Simulation summary

tetragonal Hf2SiAs3 in P-4m2, No. 115 | r²SCAN | D_calc: 9.33 g/cm^3 | E_compound − E_competing phases: 11 meV atom⁻¹ | cohesive energy: 5.13 eV per atom | density of states at the Fermi level: 0.27 per eV per atom
monoclinic CaY2Te2Br4 in C2/m, No. 12 | r²SCAN | average volume per atom: 36.1 Å^3/atom
rhombohedral KSnI3 in R3c, No. 161 | HSE | calculated E_gap: 1.45 eV
tetragonal Ra2MgF6 in I4/mmm, No. 139 | r²SCAN | D_calc: 6.91 g/cm^3 | E_compound − E_competing phases: -1 meV atom⁻¹ | cohesive energy: 5.11 eV per atom
tetragonal KSn2I4Br in I4/mcm, No. 140 | r²SCAN+rVV10, averaged at 300 K | avg. mh*: 1.53 mₑ
trigonal Li4BaZn4 in P-3m1, No. 164 | GGA-PBEsol | formation enthalpy: -0.12 eV per atom
monoclinic NiSi2P2 in P21/c, No. 14 | r²SCAN+rVV10 | formation enthalpy: -0.15 eV per atom
Ba2ZnF6 in I4/mmm | HSE | net magnetic moment μ: 0.00 μB per atom
rhombohedral As2Se3 in R-3m, No. 166, temperature: 600, doping: 20 | scattering in proportion to the density of states in r²SCAN with spin-orbit coupling | Seebeck coefficient α with DOS-proportional scattering at an n-type carrier density of 10²⁰ cm⁻³ and 600 K: -40 μV/K | Seebeck coefficient α at 600 K for 10²⁰ cm⁻³ hole doping with relaxation time τ ∝ 1/DOS: 57 μV/K
gamma-TiCu in P4/nmm | r²SCAN | average volume per atom: 14.1 Å^3/atom [measured: volume = 14.22 Å³/atom (diffraction)]
CuSn3As4 in P-43m | r²SCAN with the coupling to phonons | γ (r2SCAN): 10.47 mJ/(mol K²)
cubic Cs2CrCl6 in Fm-3m, No. 225 | r²SCAN+rVV10 | D_calc: 3.43 g/cm^3 | E_compound − E_competing phases: 31 meV atom⁻¹ | cohesive energy: 3.29 eV per atom
CsAgCl2 in I-4m2 | r²SCAN+rVV10 | average volume per atom: 29.7 Å^3/atom [measured: CsAgCl2 (Cmcm): volume = 29.84 Å³/atom (diffraction)]
cubic Na2Ca3Al2F14 in I213, No. 199 | r²SCAN | electronic contribution to the dielectric constant: 1.99
orthorhombic NaCdO(OH) in Cmcm, No. 63 | HSE | calculated minimum direct energy gap: 3.03 eV
monoclinic RbTeSe in Cm, No. 8 | r²SCAN+rVV10 | formation enthalpy: -0.75 eV per atom
rhombohedral Ba2BiTaO6, start: r²SCAN | GW (G0W0 from r²SCAN) | calculated E_gap: 3.97 eV [measured: Ba2BiTaO6 (R-3): band gap = 3.2 eV (film, 40 nm, optical absorption)]
rhombohedral NaLiF2 in R3m, No. 160 | r²SCAN | electronic contribution to the dielectric constant: 1.81
cubic Li2BaSrF6 in Fm-3m, No. 225 | r²SCAN | net magnetic moment μ: 0.00 μB per atom
Li2GeO3 in C2/c | PBE0 | average volume per atom: 8.4 Å^3/atom [measured: Li2GeO3 (Cmc21): volume = 10.66 Å³/atom (diffraction)]
cubic LuPt in Pm-3m, No. 221 | GGA-PBEsol | D_calc: 15.91 g/cm^3 | density of states at the Fermi level: 0.49 per eV per atom
rhombohedral Na3HO in R3c, No. 161 | r²SCAN | net magnetic moment μ: 0.00 μB per atom
orthorhombic K2SnO3 in Pnma, No. 62 | r²SCAN | formation enthalpy: -1.78 eV per atom
hexagonal Tl2Sb in P-62m, No. 189 | linear response in r²SCAN | total EPC strength: 1.01
Heusler Pd2TiSn in Fm-3m, No. 225 | r²SCAN, for the best-conducting or the mean polarisation (remark: above a zero of ε1 at 0.67 eV that is too damped to count) | lowest plasmon energy (best-conducting or mean polarization): 13.27 eV
RbSrPSe2S2 in Pnma | r²SCAN+rVV10 | E_compound − E_competing phases: 2 meV atom⁻¹
cubic NaPF6 in Fm-3m, No. 225 | r²SCAN (remark: without LO-TO splitting) | highest Γ-point phonon frequency: 819 cm-1
orthorhombic GaSeCl in Pnnm, No. 58 | r²SCAN+rVV10 | calculated minimum direct energy gap: 3.11 eV
hexagonal Cs2SrP6 in P6/m, No. 175 | r²SCAN+rVV10 | calculated Kane parameter Ep for the transition across the lowest direct bandgap: 0.01 eV
triclinic InSn2F5 in P-1, No. 2, gap: G0W0, wavelength: 589, thickness: 500 | r²SCAN with independent particles and G0W0's gap, where absorption reaches 1 per μm (remark: by direct transitions alone, 0.28 eV above the indirect gap) | optical absorption edge taken at α = 1 μm⁻¹: 5.04 eV
rhombohedral GaBr3Cl6 in R-3, No. 148 | rev-vdW-DF2 | average volume per atom: 27.0 Å^3/atom
orthorhombic RuOCl2 in Immm, No. 71 | rev-vdW-DF2 | average volume per atom: 18.3 Å^3/atom